Calculated properties

Task: estimate the LDA result for B5P2AsSb2 [R3m, rhombohedral].
Answer: volume 14 Å³/atom

Task: estimate the WC result for intermetallic Cu6MgAl [Fm-3m, cubic].
Answer: volume 12 Å³/atom

Q: What does PBEsol give for rhombohedral lanthanum gallate?
A: The volume is 12 Å³/atom.
Measurements on it find a volume of 11.91 Å³/atom (diffraction).

Q: What does HSE06 give for Bi2O2S [P-3m1] (-2% biaxial strain in the (0001) plane)?
A: The volume is 18 Å³/atom.

Q: What does PET-OMAD-S (machine-learned potential) give for ZnSn [P-6m2]?
A: The volume is 21 Å³/atom.

Task: estimate the LDA result for tantalum tetrafluoride [I4/mmm, tetragonal] (biaxial ε∥ = -3%, (001) plane).
Answer: volume 11 Å³/atom

Q: What does PBEsol+D3 give for F [R-3m]?
A: The volume is 15 Å³/atom.

Q: What does LC-ωPBE give for Hf2N2S [I4/mmm, tetragonal]?
A: The volume is 20 Å³/atom.

Q: What does LDA give for MgSe2 [Pnnm]?
A: The volume is 22 Å³/atom.

Q: What does r²SCAN+SOC give for Cu3VS3Se [R3m] (+1.5% uniaxial strain along [11-20])?
A: The volume is 20 Å³/atom.

Q: What does HSE06+D3 give for TlInCl4Br2 [P1]?
A: The volume is 30 Å³/atom.

Task: estimate the PBEsol result for Pd3Cu [Pmmm].
Answer: volume 14 Å³/atom

Q: What does HSE03 give for Rh2CdIn [P4/mmm]?
A: The volume is 16 Å³/atom.

Task: estimate the PET-OMAD-S (machine-learned potential) result for Ga4BP4Sb [R3m, rhombohedral].
Answer: volume 20 Å³/atom

Task: estimate the rMS-RPBEl result for magnesium silicide (Mg2Si3) [Pnnm, orthorhombic].
Answer: volume 19 Å³/atom

Q: What does r²SCAN give for K2H2Se [C2/c]?
A: The volume is 23 Å³/atom.

Task: estimate the r²SCAN result for Cs2MgH4 [I4/mmm].
Answer: volume 20 Å³/atom
In the lab, Cs2MgH4 (Pnma) shows a volume of 23.59 Å³/atom (diffraction).

Q: What does HSE06 give for scheelite-type yttrium orthovanadate [I4_1/a, tetragonal]?
A: The volume is 12 Å³/atom.
Measurements on YVO4 (I41/amd) find a volume of 13.28 Å³/atom (diffraction).

Q: What does HSE06 give for Mo2Si3C5 [R3m, rhombohedral] (uniaxial strain ∥ [0001]: -1.5%)?
A: The volume is 11 Å³/atom.

Q: What does r²SCAN give for intermetallic TiCo2Al3 [P4/mmm, tetragonal]?
A: The volume is 13 Å³/atom.

Q: What does Stillinger-Weber (force field) give for cadmium mercury telluride (Cd2Hg3Te5) [R3m, rhombohedral] (biaxial ε∥ = -2%, (0001) plane)?
A: The volume is 33 Å³/atom.

Task: estimate the r²SCAN+SOC result for Lu2AsBi [R-3m, rhombohedral] (biaxial ε∥ = -1.2%, (0001) plane).
Answer: volume 26 Å³/atom

Q: What does PET-OMAD-S (machine-learned potential) give for hafnium molybdenum gallium carbide (HfMoGaC) [P-3m1, trigonal]?
A: The volume is 14 Å³/atom.

Q: What does PBEsol give for copper cadmium oxide (Cu2CdO4) [I4_1/amd, tetragonal]?
A: The volume is 12 Å³/atom.